First-principles data

Formula; Symmetry; Case; Functional; Remark; Result; experiment
W2Mo2S7Se; P3m1; -; GFN1-xTB (tight binding); doubtful: it relaxed to a cell whose proportions differ from the given one's by over 8%; theoretical band gap 0.58 eV; -
LiInTe2; I4/mcm, no. 140; -; DFT-PBEsol; -; electron effective mass 0.21 m_e; -
TaVO5; Pm, no. 6; -; PBE+U; doubtful; electron effective mass 1.25 m_e; -
CdSnS2; P3m1, no. 156; -; HSE06@PBE; -; theoretical band gap 1.33 eV; -
Pb3Zr2TiO9; Cm, no. 8; +0.75% uniaxial strain along [001]; DFT-PBE; -; volume 14.3 Å³/atom; -
Ga4Se3S; Cm; -; r2SCAN+D3(BJ); -; volume 23.7 Å³/atom; -
NbSSe; P-3m1, no. 164; -; GFN1-xTB (tight binding); -; density of states within about 0.2 eV of the Fermi level 1.518 states/eV per atom; -
Fe2Co7Mn; P3m1, no. 156; -; PET-OMat-S (machine-learned potential); -; "elastic constant C44 70.90 GPa; Poisson's ratio (Hill average) 0.117; longitudinal speed of sound in a polycrystal 4.565 km/s; transverse speed of sound in a polycrystal 3.006 km/s; elastic Debye temperature 444.3 K"; -
KScSn2O6; Amm2, no. 38; -; PW91; -; hole mass (harmonic mean over directions) 1.592 m_e; -
ordered Sn0.5Si0.5O2; Cmmm, no. 65; +2% biaxial strain in the (001) plane, other dimensions held; GW (G0W0@PBEsol); -; theoretical band gap 3.58 eV; -
CuZn2GaS4; I-42m, no. 121; -; DFT-PBEsol; without LO-TO splitting; highest zone-center phonon 352 cm-1; -
TiMoAl6; P4/mmm, no. 123; -; PET-OMat-S (machine-learned potential); -; volume 15.4 Å³/atom; -
Sr6PbSnO2; P4/mmm; +2% uniaxial strain along [100], other dimensions held; DFT (LDA); -; "mean distance to the nearest neighbour 2.740 Å; shortest distance from O to its first shell of neighbours 2.517 Å; longest distance from O to its first shell of neighbours 2.573 Å"; -
TiVO4; P-421m; +1.5% biaxial strain in the (001) plane, other dimensions held; DFT-PBEsol; doubtful; energy relative to the unstrained cell 6.265 meV/atom; -
ZrS2; -; sheet; DFT-PBEsol; -; mean in-plane Young's modulus of the sheet 75.65 N/m; -
MgSiO3; R3c, no. 161; +2.4% biaxial strain in the (0001) plane; DFT-PBE; -; "lowest optical phonon at the zone centre (negative if imaginary) 251.2 cm⁻¹; mean electronic relative permittivity 3.450; long-wavelength refractive index (mean over directions) 1.857; birefringence (extraordinary less ordinary index) -0.008"; "unstrained MgSiO3 (enstatite (orthorhombic), Pbca): size of the birefringence 0.009; unstrained MgSiO3 (Pbca): electronic permittivity 2.69 (along b, 60 K, polarised infrared reflectance); unstrained MgSiO3 (clinoenstatite, P21/c): refractive index 1.654 (at 589 nm)"
epsilon-FeSi; -; -0.8% biaxial strain in the (001) plane; DFT-r2SCAN; without LO-TO splitting; highest zone-center phonon 499 cm-1; unstrained FeSi (cubic B20, P213): highest zone-centre phonon 454 cm⁻¹ (single crystal, 4 K, far-infrared reflectivity)
Fe2Co3Ni3; P4mm, no. 99; -2.25% uniaxial strain along [110]; vdW-DF-cx; -; magnetic moment 1.43 μB/atom; -
beta-NaHSO4; -; -; DFT-r2SCAN; -; volume 11.6 Å³/atom; -
Nb2WTaO8; Pmmm, no. 47; -; DFT-PBEsol; -; density of states within about 0.4 eV of the Fermi level 0.446 states/eV per atom; -
ordered RuGe0.75Sn0.25; R3, no. 146; -; DFT-PBE; -; "density 10.00 g/cm³; mean distance to the nearest neighbour 2.515 Å; lattice constant a 6.959 Å; lattice constant c 8.797 Å; mean distance from the Sn site to its 4 nearest neighbours 2.619 Å"; -
tetradymite-type Bi2Se2Te; -; -; HSE06@PBE; -; theoretical band gap 0.99 eV; Bi2Se2Te (alloy, R-3m): band gap 0.25 eV (ARPES at 10-80 K)
hexagonal Na3P; P63/mmc; -; DFT-PBE; -; "elastic constant C33 60.39 GPa; elastic constant C44 10.71 GPa; Poisson's ratio (Hill average) 0.257; longitudinal speed of sound in a polycrystal 5.035 km/s; transverse speed of sound in a polycrystal 2.881 km/s; elastic Debye temperature 332.4 K"; -
MgCo4O5; P3m1, no. 156; -; PBE+U; -; formation energy -1.62 eV/atom; -
HfSnSi2O8; I-4m2, no. 119; -1.5% uniaxial strain along [001]; DFT-PBEsol; -; "hole mass (harmonic mean over directions) 2.223 m_e; energy relative to the unstrained cell 2.958 meV/atom; uniaxial stress, positive in tension -5.760 GPa"; -
ScSbSe2Te; -; ultrathin sheet; DFT (LDA); doubtful; ionization potential 4.80 eV; -
TiNiAl4; Amm2, no. 38; -; DFT-PBE; -; density of states within about 0.2 eV of the Fermi level 0.540 states/eV per atom; -
MgCdZnO3; Cm, no. 8; -; DFT-r2SCAN; doubtful; hole mass (harmonic mean over directions) 0.836 m_e; -
Ag3AsO3; R3c; -2% biaxial strain in the (0001) plane; DFT-PBEsol; -; volume 13.5 Å³/atom; -
CaSrSn2O6; P4/mmm; -; RPBE; doubtful: it includes the strain energy of another functional's geometry; formation energy -1.87 eV/atom; -
ordered In0.5Ga0.5Te; P4/mmm, no. 123; -; PBEsol+D3(BJ); -; density of states within about 0.2 eV of the Fermi level 0.409 states/eV per atom; -
Y6ScInN8; C2/m; -; PET-OMat-S (machine-learned potential); -; formation energy -1.54 eV/atom; -